DFT results

With DFT-PBE, we obtain for Mo$_{2}$W$_{5}$ (I4/mmm) ((001)-plane biaxial strain: +2.4%) a density of electronic states g(E) within roughly 0.2 eV on either side of the Fermi level of 0.537 states/eV per atom, an elastic strain energy of 29.97 meV/atom and a mean in-plane stress (negative in compression) of 12.18 GPa.
With DFT-r2SCAN, we obtain for V2CGe (P63/mmc) a formation enthalpy of -0.57 eV atom⁻¹.
With DFT-PBE, we obtain for Li2NbBiO6 (R3) (+3.6% biaxial strain in the (0001) plane, other dimensions held) a mean nearest-neighbour (NN) spacing of 2.063 angstrom, a min. Li–1NN distance of 2.181 angstrom and a largest Li–ligand distance in the first coordination shell of 2.431 angstrom.
Calculations on a 2D form of SnHfSeS$_{3}$ (uniaxial strain of -2% parallel to the shortest primitive vector) with DFT-PBE yield a calculated band gap of 0.00 eV.
Calculations on Al$_{6}$CuAuHf$_{4}$ (C2/m) ((001)-plane biaxial strain: +1%) with DFT (LDA) yield a density of electronic states g(E) within roughly 0.4 eV on either side of the Fermi level of 0.656 states/eV per atom.
Calculations on Al$_{3}$NiCoIr (P3m1) with DFT-PBEsol yield a net magnetic moment μ of 0.09 μB/atom.
With DFT-r2SCAN, we obtain for Ru$_{2}$Pt$_{2}$GeSi$_{3}$ (Pm) ((001)-plane biaxial strain: +3%) a largest Si–ligand distance in the first coordination shell of 2.854 angstrom and an ε$_{zz}$ (z normal to the (001) plane) of -2.439 %.
Calculations on GaInSeTe (R3m) ((0001)-plane biaxial strain: +3%) with PBE+D3(BJ) yield an elastic strain energy of 11.89 meV/atom and a mean in-plane stress (negative in compression) of 2.095 GPa.
With DFT-PBE, we obtain for CdSrPF (P4/nmm) (fixed BaCdPF cell) a lowest zone-centre optic mode frequency (negative when imaginary) of 23.27 cm^-1.
Calculations on Sn2Ge3Si3 (P3m1) (at 4 GPa) with PET-OMAD-S (machine-learned potential) yield a lowest zone-centre optic mode frequency (negative when imaginary) of 20.95 cm^-1.
Calculations on AlBiSc$_{2}$O$_{6}$ (R3) with WC yield a formation enthalpy of -2.95 eV atom⁻¹.
Calculations on Sc$_{2}$YN$_{3}$ (P4/mmm) (+1.5% (100) biaxial strain, out-of-plane dimension fixed) with DFT-HSE06 yield a calculated band gap of 0.89 eV.
Calculations on NbVLi$_{2}$O$_{6}$ (R-3) (fixed Li$_{2}$TaNbO$_{6}$ cell) with DFT-PBE yield a Hill-averaged shear modulus G$_{H}$ of 83.80 GPa, an isotropic Young's modulus in the Voigt–Reuss–Hill (VRH) scheme of 195.5 GPa, an elastic stiffness constant C$_{11}$ of 198.3 GPa, an elastic stiffness constant C$_{12}$ of 18.34 GPa and an elastic stiffness constant C$_{13}$ of 56.86 GPa.
With HSE06@PBE, we obtain for SnSi$_{6}$Ge$_{7}$ (C2) (+1% (100) biaxial strain, out-of-plane dimension fixed) a calculated direct gap E$_{g}$,dir of 1.348 eV.
With r2SCAN+D3(BJ), we obtain for defect stannite ZnIn2Se4 (I-42m) (remark: doubtful: it includes the strain energy of another functional's geometry) a formation enthalpy of -0.73 eV atom⁻¹.
With PET-OMat-S (machine-learned potential), we obtain for PbMgLi$_{2}$Ge$_{2}$ (R3m) an elastic stiffness constant C$_{44}$ of 18.93 GPa.
With DFT-PBE, we obtain for BiCdBaF (P4/nmm) (-1% [001] uniaxial strain) a lowest zone-centre optic mode frequency (negative when imaginary) of 16.34 cm^-1.
Calculations on ReSSe (P-1) (+2% biaxial strain in the (001) plane) with DFT (LDA) yield a hole effective mass (harmonic mean over directions) of 0.752 m_e.
Calculations on CGeSi$_{14}$ (P-42m) with revPBE (remark: doubtful: it includes the strain energy of another functional's geometry) yield a formation enthalpy of 0.09 eV atom⁻¹.
Calculations on Ag3CuNi2Sn2 (P-4m2) with BLYP (remark: doubtful: it relaxed to a cell whose proportions differ from the given one's by over 8%) yield a cell volume per atom of 17.5 Å³/atom.
With rigid-ion Morse (force field), we obtain for TiCaSrO$_{4}$ (I4mm) ((001)-plane biaxial strain: -2%) an elastic strain energy of 7.383 meV/atom and a mean in-plane stress (negative in compression) of -4.691 GPa.
Calculations on rock-salt ZrC (Fm-3m) with DFT-r2SCAN yield a cell volume per atom of 13.1 Å³/atom. Experimentally, it has a volume of 12.98 Å³/atom (298 K, diffraction).
With DFT-PBE, we obtain for FeSi-type CoGe (remark: without LO-TO splitting) a highest optical phonon frequency at Γ of 285 cm^-1.
Calculations on TbN (Fm-3m) (-0.8% [111] uniaxial strain) with DFT-PBE yield a net magnetic moment μ of 3.03 μB/atom. Experiment gives unstrained TbN (Fm-3m) a saturation moment per atom of 3.15 μB (0 K).
Calculations on ordered Al$_{0.5}$Ga$_{0.5}$As (Cm) (ordered Cm structure with 44% unlike-atom pairs) with DFT-PBE (remark: doubtful: it includes the strain energy of another functional's geometry) yield a formation enthalpy of -0.40 eV atom⁻¹.
With PBE+D3(BJ), we obtain for ReMo$_{3}$S$_{8}$ (Imm2) ((010)-plane biaxial strain: -0.5%) a largest Re–ligand distance in the first coordination shell of 2.403 angstrom and an ε$_{zz}$ (z normal to the (010) plane) of 0.220 %.
With PET-OMat-S (machine-learned potential), we obtain for Mg$_{2}$Hg$_{3}$Pt$_{3}$ (Pm) a lowest zone-centre optic mode frequency (negative when imaginary) of 31.15 cm^-1.
Calculations on ZnPdSr$_{2}$Si$_{6}$ (Cm) with DFT-PBE yield a cell volume per atom of 19.1 Å³/atom.
Calculations on AlYIn$_{2}$N$_{4}$ (I-4) with MACE-MPA-0 (machine-learned potential) yield a Hill-averaged shear modulus G$_{H}$ of 47.50 GPa, an isotropic Young's modulus in the Voigt–Reuss–Hill (VRH) scheme of 126.5 GPa, an elastic stiffness constant C$_{11}$ of 170.1 GPa, an elastic stiffness constant C$_{12}$ of 104.0 GPa, an elastic stiffness constant C$_{13}$ of 105.2 GPa and an elastic stiffness constant C$_{33}$ of 156.3 GPa.
Calculations on PtK$_{2}$C$_{2}$ (P-3m1) ([11-20], [1-100] shear strain component = +5.4%) with DFT-PBEsol (remark: doubtful) yield a hole effective mass (harmonic mean over directions) of 0.460 m_e.
With GFN1-xTB (tight binding), we obtain for ordered In$_{0.25}$Al$_{0.75}$P (P3m1) ((11-20)-plane biaxial strain: +2%) a cell volume per atom of 23.3 Å³/atom.
Calculations on Cd5S3Se2 (R3m) with DFT-PBE yield a calculated direct gap E$_{g}$,dir of 0.660 eV.